Calculated properties

crystal & space group & system & experiment & theory & remark & mean atomic volume [Å3/atom] \\
\hline
TaVCN & P63mc & - & - & DFT-r2SCAN & - & 10.1 \\
MgZn₂O₃ & Imm2, No. 44 & - & - & PET-OMAD-S (machine-learned potential) & - & 11.8 \\
K2Li2TiTe4 & C222 & - & - & DFT-PBEsol & - & 31.7 \\
Mn₂AlB₂ MAB phase & - & - & volume 9.35 Å³/atom (diffraction) & MACE-MPA-0 (machine-learned potential) & - & 9.0 \\
Sn2Si2Ge & R3m & -1.6% uniaxial strain along [0001] & - & DFT-r2SCAN & - & 26.0 \\
CsRbCd2P2 & P4mm & - & - & PBEsol0+SOC & - & 27.7 \\
Pb₃Hg₂Se₃Te₂ & Cm, No. 8 & - & - & DFT-PBEsol & - & 28.5 \\
InSe & C2/m & -1.5% uniaxial strain along [001] & - & r2SCAN+D3(BJ) & doubtful: it relaxed to a cell whose proportions differ from the given one's by over 8% & 26.6 \\
TiGaSi & Cmcm & -2.4% biaxial strain in the (001) plane & - & HISS & - & 14.1 \\
Cu₂Si & Cmcm, No. 63 & - & - & DFT-PBEsol & - & 11.8 \\
Ru₂Al₇ & P3̄1m, No. 162 & - & - & PET-OMat-S (machine-learned potential) & - & 15.2 \\
HfSiC₂ & P6₃mc, No. 186 & at 7.5 GPa & - & DFT-r2SCAN & - & 12.6 \\
TiNbZn6 & P4/mmm & - & - & DFT-r2SCAN & - & 14.7 \\
Ta₂W₄Mo & R3̄m, No. 166 & -0.8% uniaxial strain along [0001] & - & BEEF-vdW & - & 16.6 \\
AgAlO2 & I-42d & - & AgAlO2 (P63/mmc): volume 11.09 Å³/atom (diffraction) & OFR2 & - & 12.6 \\
RuCu8 & I4/mmm & - & - & GFN1-xTB (tight binding) & - & 14.0 \\
Mn₂CoZn & P4mm, No. 99 & at 10 GPa & - & PET-OMat-S (machine-learned potential) & - & 11.0 \\
CuAgCd₂Ga₂Se₆ & P1, No. 1 & - & - & DFT-PBEsol & - & 24.6 \\
W₂MoS₅Te & Cm, No. 8 & - & - & rVV10 & - & 20.2 \\
NbAuPd & Cmme, No. 67 & - & - & DFT-r2SCAN & - & 16.7 \\
Tl₄InP₃S₃ & Pmm2, No. 25 & - & - & DFT-PBEsol & - & 27.5 \\
Rb₂TeO₃ & P321, No. 150 & - & Rb2TeO3 (C2/m): volume 22.73 Å³/atom (diffraction) & MACE-MPA-0 (machine-learned potential) & - & 24.5 \\
FePt₂ & Immm, No. 71 & - & - & HSE12s & doubtful: it relaxed to a cell whose proportions differ from the given one's by over 8% & 14.7 \\
Li₂CdGeSe₂Te₂ & Fmm2, No. 42 & +2% biaxial strain in the (010) plane & - & PET-OMat-S+D3(BJ) (machine-learned potential) & - & 27.4 \\
Heusler MnRh₂Al & - & - & - & DFT-HSE06 & - & 13.7 \\
KSnFI₂ & P2₁/m, No. 11 & - & - & DFT (LDA) & - & 29.4 \\
BaLa₂Ru & R3m, No. 160 & - & - & DFT-PBEsol & - & 36.3 \\
Ca₄SSe₃ & Cmmm, No. 65 & - & - & DFT-r2SCAN & - & 25.4 \\
Cu7Si & Fm-3m & - & - & r2SCAN+SOC & - & 11.5 \\
Sn₄Ge₃Si₃ & Imm2, No. 44 & - & - & MACE-MPA-0 (machine-learned potential) & - & 26.7 \\
Sc₂TiSe₄ & Cmmm, No. 65 & - & - & DFT-PBEsol & - & 21.1 \\
Co₂C & Pnnm, No. 58 & - & volume 9.38 Å³/atom (diffraction) & optB86b-vdW & - & 9.0 \\